Computed values

DFT-r2SCAN predicts that Ba2CaNbO6 [C2/m] has a volume of 15.4 Å³ per atom.
AM05 gives YPd4CuGa2 [P4/mmm] a calculated band gap of 0.00 eV.
PET-OMat-S (machine-learned potential) predicts that TaMo5 [Cmmm] has an energy of formation of -0.08 eV per atom.
DFT-PBEsol predicts that PbMoF6 [R-3] (remark: doubtful) has a volume of 19.0 Å³ per atom.
vdW-DF predicts that NbAg [P4/nmm] (remark: doubtful: it includes the strain energy of another functional's geometry) has an energy of formation of 0.16 eV per atom.
DFT-HSE06 gives SrPdF6 [Fm-3m] (biaxially strained by +3% in the (001) plane, cell otherwise fixed) (remark: without LO-TO splitting) a top optical phonon of 611 cm⁻¹.
DFT-r2SCAN gives SnSi2 [I-4m2] (-1% (001) biaxial strain) an energy relative to the unstrained cell of 2.047 meV/atom and a mean in-plane stress, positive in tension of -1.352 GPa.
rev-vdW-DF2 predicts that AsOBr [P4/nmm] (remark: without LO-TO splitting) has a top optical phonon of 484 cm⁻¹.
DFT-PBEsol predicts that GaY2ScN4 [Cm] has a volume of 12.6 Å³ per atom.
DFT (LDA) predicts that Ti3PbB [Pm-3m] has a density of states within about 0.2 eV of the Fermi level of 0.785 states/eV per atom.
PET-OMat-S (machine-learned potential) gives BaAgSn3 [I4mm] a volume of 29.8 Å³ per atom.
HSE06+D3(BJ) predicts that Mo3SnS7Te [P3m1] has a lowest optical phonon at the zone centre (negative if imaginary) of 18.24 cm⁻¹.
DFT-HSE06 predicts that MgHg2BeZn2S6 [Cm] (remark: doubtful: it includes the strain energy of another functional's geometry) has an energy of mixing from MgHg2Zn3S6 and MgHg2Be3S6 in the Cm structure of 12.66 meV/atom.
PET-OMAD-S (machine-learned potential) predicts that MnFe3 [Pm-3m] has a transverse speed of sound in a polycrystal of 4.391 km/s and an elastic Debye temperature of 674.2 K.
DFT-r2SCAN gives LaPdIn2Si [Imm2] (remark: without LO-TO splitting) a top optical phonon of 317 cm⁻¹.
In the lab, unstrained TiCo3 (Pm-3m) shows a volume of 11.38 Å³/atom (diffraction). MACE-MPA-0 (machine-learned potential) predicts that L12 TiCo3 (+1.5% (001) biaxial strain) has a volume of 11.7 Å³ per atom.